| formula | space group | case | method | remark | calculated band gap [eV] | measured |
|---|---|---|---|---|---|---|
| MgTa₂Sn | P4/mmm | constrained to the MgZr₂Sn lattice | HSE | - | 0.0 | - |
| Sr₂AgAs | R3̄m | - | WC | - | 0.6 | - |
| Bi₃SbTe₄Br₄ | Cm | - | DD-RSH-CAM | - | 1.7 | - |
| Hf2W | C2/m | - | HSE | - | 0.0 | - |
| GdInAl₃ | I4mm | - | HSE | not the ground state | 0.0 | - |
| Li₂RhIn | F4̄3m | - | PBEsol+DMFT | - | 0.0 | - |
| BaAl₂O₄ (barium aluminate) | C2 | -3.6% strain along [001], no Poisson relaxation | HISS | - | 7.0 | BaAl2O4 (P63): optical gap = 6.5 eV (roughly, at 10 K, by ultraviolet excitation spectroscopy, on a powder) |
| TaNb2SiC4 | P3m1 | at 4.5 GPa | r²SCAN | - | 0.0 | - |
| Ca₃GeF₂ | Cmcm | - | HSE | - | 1.4 | - |
| GaAlSe₃ | Cc | - | r²SCAN | - | 1.9 | - |
| zinc-blende GaP | F-43m | - | LDA | - | 1.4 | band gap = 2.35 eV (zincblende, 0 K) |
| KYIn2Br6 | R3 | - | GGA-PBEsol | - | 3.0 | - |
| PtSnSeS₂ | C2/m | (010) in-plane biaxial strain of -2.25% | HSE | - | 2.0 | - |
| BeZn₃Se₂Te₂ | Pmm2 | - | r²SCAN+rVV10 | - | 1.9 | - |
| CaCu5-type SrPt₅ | - | (101̄0) in-plane biaxial strain of +1.2% | HSE | - | 0.0 | - |
| AgHg₂AlSe₃S | Cm | - | r²SCAN+rVV10 | - | 0.6 | - |